Simulation summary

We ran r2SCAN on MgCaS<sub>2</sub> in Cmcm, no. 63 and found that its calculated smallest valence-to-conduction band gap at the same k-point is 3.552 eV. When BiLiS<sub>2</sub> in R-3m, no. 166 is calculated with SCAN+rVV10, the calculated smallest valence-to-conduction band gap at the same k-point is 2.268 eV. We ran HSE06 on MgCa<sub>2</sub>Se<sub>3</sub> in P-3m1, no. 164 (at the lattice parameters of Ca<sub>2</sub>MgS<sub>3</sub>) and found that its calculated smallest valence-to-conduction band gap at the same k-point is 3.895 eV. When γ-GaSe in R3m, no. 160 (applied [11-20]–[1-100] shear of +3%) is calculated with evGW@r²SCAN, the calculated smallest valence-to-conduction band gap at the same k-point is 2.473 eV. Measurements on unstrained GaSe (R3m) find a band gap of 2.1 eV (Photoluminescence). When Zn<sub>7</sub>MgS<sub>4</sub>Se<sub>4</sub> in P3m1, no. 156 is calculated with MN12-SX, the calculated smallest valence-to-conduction band gap at the same k-point is 2.492 eV. We ran TPSS on GeSn3S7Se in P3m1 (on the lattice of HfSn3S7Se) and found that its calculated smallest valence-to-conduction band gap at the same k-point is 0.648 eV. We ran HSE06 on NaSbTe<sub>2</sub> in P4mm, no. 99 and found that its calculated smallest valence-to-conduction band gap at the same k-point is 0.337 eV and its hole effective mass (harmonic mean over directions) is 0.069 m0. In experiments on NaSbTe2 (alloy, Fm-3m), the band gap is 0.47 eV. When LaPdAs in F-43m (on the lattice of LaPdSb) is calculated with r2SCAN, the calculated smallest valence-to-conduction band gap at the same k-point is 0.547 eV. When PdGeS<sub>4</sub> in P2/m, no. 10 (at 2 GPa) is calculated with r2SCAN, the calculated smallest valence-to-conduction band gap at the same k-point is 0.839 eV. When NaAuCdSiS2Se2 in P1, #1 is calculated with HSE06, the calculated smallest valence-to-conduction band gap at the same k-point is 2.819 eV. When ThSrBr<sub>6</sub> in R-3, no. 148 (+2% isotropic strain within the (0001) plane) is calculated with PBEsol, the calculated smallest valence-to-conduction band gap at the same k-point is 4.052 eV. When cristobalite SiO<sub>2</sub> in P4<sub>1</sub>2<sub>1</sub>2, no. 92 is calculated with AM05, the calculated smallest valence-to-conduction band gap at the same k-point is 5.707 eV. In experiments on SiO2 (P42/mnm), the optical gap is 8.75 eV (single crystal, 290 K, optical absorption threshold). When zinc-blende AlP in F-43m (+3% biaxial strain in the (111) plane, other dimensions held) is calculated with r²SCAN0, the calculated smallest valence-to-conduction band gap at the same k-point is 4.469 eV. When unstrained AlP (F-43m) is measured, the smallest direct gap is 3.6 eV (298 K). We ran SG4 on GeSe<sub>2</sub>O<sub>6</sub> in P2<sub>1</sub>/c, no. 14 (+1% isotropic strain within the (100) plane) and found that its calculated smallest valence-to-conduction band gap at the same k-point is 4.063 eV. In experiments on unstrained GeSe2O6 (P21/c), the band gap is 5.27 eV (powder, optical diffuse reflectance). When BeRb<sub>2</sub>O<sub>2</sub> in I4/mmm, no. 139 (at the lattice parameters of K<sub>2</sub>BeO<sub>2</sub>) is calculated with evGW@r²SCAN, the calculated smallest valence-to-conduction band gap at the same k-point is 6.125 eV. When ZnLiP in P4/nmm, no. 129 is calculated with TASK, the calculated smallest valence-to-conduction band gap at the same k-point is 1.931 eV.